Simulation summary

Ruddlesden-Popper cesium tetrachlorocadmate by DD-RSH-CAM with spin-orbit coupling -> calculated band gap 6.84 eV [measured: Cs2CdCl4 (Ruddlesden-Popper n=1, I4/mmm): optical gap 4.91 eV (nanostructure, 11 nm, diffuse reflectance UV-vis)]
Os2TiSi [Fm-3m] by TASK -> calculated band gap 0.23 eV
Tl2Hg3Cl12 [P2/m] by HSE06+D3 -> calculated band gap 3.32 eV
Ag2PbO2 (silver plumbite) [C2/c] by HSE06 -> calculated band gap 2.25 eV
La2Ni3 [P-3m1] by PBE -> calculated band gap 0.00 eV
ordered Hg0.5Zn0.5O [P63/mmc] by DD-r2SCANH with spin-orbit coupling -> calculated band gap 2.52 eV
BaPoO3 [Pnma] by HSE06 -> calculated band gap 4.54 eV
ZnB2S4 [P21] by HSE06 -> calculated band gap 3.11 eV
Na2Pt2O3 [P41212] by HSE06 -> calculated band gap 2.63 eV
K2BeH4 [P21/m] by HSE06 -> calculated band gap 5.75 eV
LuOI (lutetium oxyiodide) [P4/nmm] by DD-r2SCANH with spin-orbit coupling -> calculated band gap 4.81 eV
DyCuS2 [Pnma] by r2SCAN (remark: 4f levels left out) -> calculated band gap 1.88 eV
PbSi2O6 [C2/c] by r2SCAN+rVV10 -> calculated band gap 2.07 eV
SrMg3SnSbF [P4/nmm] by r2SCAN -> calculated band gap 0.79 eV
NbO2Br [Pbcm] by HSE06 -> calculated band gap 2.69 eV
In2Ti2O7 [Fd-3m] by HSE06 -> calculated band gap 2.03 eV